DFT results

Calculations on KNaPt4Se3S3 in Cm (+1.6% biaxial strain in the (001) plane, other dimensions held) with PBE (remark: doubtful) yield a hole mass (harmonic mean over directions) of 1.269 m_e. Calculations on monoclinic Cd6Se5Te in No. 8 (ε_biax = +0.75% in the (010) plane) with PBEsol (remark: doubtful: the gap is so narrow that the bands may be inverted) yield a hole mass (harmonic mean over directions) of 0.125 m_e. Calculations on monoclinic ordered PbS0.5Se0.5 in No. 11 (+2.4% strain along [001], no Poisson relaxation) with PBE yield a hole mass (harmonic mean over directions) of 0.154 m_e, an energy relative to the unstrained cell of 3.611 meV/atom and a uniaxial stress, positive in tension of 1.722 GPa. With LDA, we obtain for ZnHfSi2O7 in C2 a hole mass (harmonic mean over directions) of 2.748 m_e. Calculations on BiSbS3 in C2 with WC yield a hole mass (harmonic mean over directions) of 0.534 m_e. With PBEsol, we obtain for monoclinic In2YBN4 in No. 8 (external pressure of 6 GPa) (remark: doubtful) a hole mass (harmonic mean over directions) of 0.844 m_e. With PBEsol, we obtain for rhombohedral Zn3CdMgTe5 in No. 160 a hole mass (harmonic mean over directions) of 0.256 m_e. With rev-vdW-DF2, we obtain for orthorhombic ordered MoS0.5Se1.5 in No. 31 a hole mass (harmonic mean over directions) of 0.953 m_e. Calculations on demicheleite-(I) (BiSI) with r2SCAN+D3(BJ) yield a hole mass (harmonic mean over directions) of 1.008 m_e. With LDA, we obtain for LuInTa2O8 in P2 (+1.5% biaxial strain in the (001) plane) (remark: doubtful) a hole mass (harmonic mean over directions) of 1.524 m_e. Calculations on tetragonal NaLaOS in No. 129 with LDA+U (remark: doubtful) yield a hole mass (harmonic mean over directions) of 0.760 m_e. With PBEsol, we obtain for tetragonal ordered Cd0.5Zn0.5Se in No. 115 (ε_biax = +3% in the (001) plane) (remark: doubtful: the result may have an error that comes from the set-up or the analysis) a hole mass (harmonic mean over directions) of 0.263 m_e. With PBE, we obtain for cubic SnKF3 in No. 221 a hole mass (harmonic mean over directions) of 0.212 m_e. With LDA, we obtain for 8H-SiC in P63mc (-4.5% uniaxial strain along [0001]) a hole mass (harmonic mean over directions) of 0.551 m_e, an energy relative to the unstrained cell of 37.32 meV/atom and a uniaxial stress, positive in tension of -26.50 GPa. As measured, unstrained SiC (6H, P63mc) has a hole mass of 1 m_e (single overall value). With PBE, we obtain for tetragonal TiBa3O5 in No. 140 (ε_biax = +1% in the (110) plane) (remark: doubtful) a hole mass (harmonic mean over directions) of 1.285 m_e. With r²SCAN, we obtain for 3R-MoS2 (+1% equibiaxial strain in (0001), other strain components zero) a hole mass (harmonic mean over directions) of 0.615 m_e. In the lab, unstrained MoS2 (2H, P63/mmc) shows a hole mass of 0.8 m_e (in the basal plane, 20 K, ARPES).